DFT results

WRe₃C (space group P-6m2) by DFT-r2SCAN -> average volume per atom 13 Å^3/atom
BaCdTe2 (space group I4/mcm) by r2SCAN+rVV10 -> volumetric mass density 6.33 g/cm3, signed distance to the hull of all other phases (positive above) 26 meV atom⁻¹, atomization energy per atom 3.44 eV atom⁻¹
KBr₂F (space group P4/mmm) by DFT-HSE06 -> calculated smallest valence-to-conduction band separation at the same k-point 2.64 eV
Mg₂ZnBe₂Se₅ (space group P1) by r2SCANh -> E_f -1.1 eV atom⁻¹
YFeO3 (space group R3c) by DFT-r2SCAN -> average volume per atom 12 Å^3/atom; vs measured: YFeO3 (Pnma): volume = 11.19 Å³/atom (diffraction)
Rb₂TaIBr₆ (space group Fd-3m) by DFT-HSE06 -> calculated bandgap energy 3.2 eV
vacancy-ordered double perovskite Rb₂PbCl₆ by DFT-PBE -> magnetization M 0.0 μB per atom
Cs₅K₂Pb₈ (space group R-3m) by DFT-r2SCAN -> magnetization M 0.1 μB per atom
ZrSeS₂ (space group Pm) by DFT-HSE06 -> calculated bandgap energy 1.3 eV
Cs₂LiBr₃ (space group I-4m2) by DD-r2SCANH with spin-orbit coupling -> calculated bandgap energy 7.4 eV
Li₄CoTiO₆ (space group C2/m), u: 7.4, double counting: following, kelvin: 600 by PBEsol+DMFT at 600 K with U = 7.4 eV -> magnetic-ion contribution to the states at the poorer edge of the DMFT gap (0 if there is no gap or a wide band sets it) 0.0 %
VMo₄B₁₄ (space group R-3m) by DFT-PBE -> volumetric mass density 6.10 g/cm3, signed distance to the hull of all other phases (positive above) 31 meV atom⁻¹, atomization energy per atom 6.59 eV atom⁻¹, DOS at EF 0.30 per eV per atom